DFT results

Calculations on rhombohedral Ag1 F6 Na2 Tl1 (space group R3, no. 146) (-3% biaxial strain in the (11-20) plane) with HSE06 hybrid DFT yield an average electron effective mass of 0.60 m_e.

With DFT (PBEsol), we obtain for tetragonal Co2 Ta1 Ti1 (space group P4/mmm, no. 123) (-3% uniaxial strain along [001]) an electronic density of states near the Fermi level (within about 0.2 eV) of 1.301 states/eV per atom, a mean Fermi velocity ⟨vF⟩ of 3.169 10⁵ m/s, an elastic strain energy of 2.036 meV atom⁻¹ and a uniaxial stress σ (positive in tension) of -2.388 GPa.

With rev-vdW-DF2, we obtain for tetragonal Fe2 Ni5 V1 (space group I4/mmm, no. 139) (remark: doubtful) an electronic density of states near the Fermi level (within about 0.2 eV) of 0.928 states/eV per atom, a spin polarisation of the electronic states near the Fermi level of -57.36 % and a maximum atom-resolved spin moment of 2.341 Bohr magnetons.

Calculations on stannite Cu₂ZnSiTe₄ with DFT (PBEsol) yield an atomic volume of 26.0 Å3/atom.

With HISS, we obtain for tetragonal Nb1 Pd8 Ti1 (space group P4/m, no. 83) (at 2 GPa) an electronic density of states near the Fermi level (within about 0.2 eV) of 0.590 states/eV per atom.

Calculations on tetragonal Ge (space group P4₃2₁2, no. 96) with PET-OMat-S (machine-learned potential) yield an atomic volume of 21.6 Å3/atom. In the lab, Ge (P43212) shows a volume of 20.45 Å³/atom (diffraction).

Calculations on BeMgGe2As4 (space group I-42m) with PET-MAD-S 1.6 (machine-learned potential) yield a formation energy from the elements of -0.25 eV/atom.

With DFT-LDA, we obtain for monoclinic B3 Fe4 (space group C2/c, no. 15) (+3% shear strain between [001] and [010]) an electronic density of states near the Fermi level (within about 0.4 eV) of 0.637 states/eV per atom, a spin polarisation of the electronic states near the Fermi level of -33.02 % and a maximum atom-resolved spin moment of 1.873 Bohr magnetons.